First-principles data

With HSE06, we obtain for Mg3HgZnSe5 (R3m) a calculated electronic band gap of 1.61 eV.
Calculations on CaV2O6 (P-31m) (on the lattice of SrV2O6) with HSE06 yield a calculated electronic band gap of 3.09 eV.
In the lab, LaBr3 (P63/m) shows a band gap of 5.9 eV. With revM06, we obtain for LaBr₃ (P6₃/mmc) a calculated electronic band gap of 5.39 eV.
Calculations on SrNS₄ (P1̄) with HSE06 yield a calculated electronic band gap of 1.32 eV.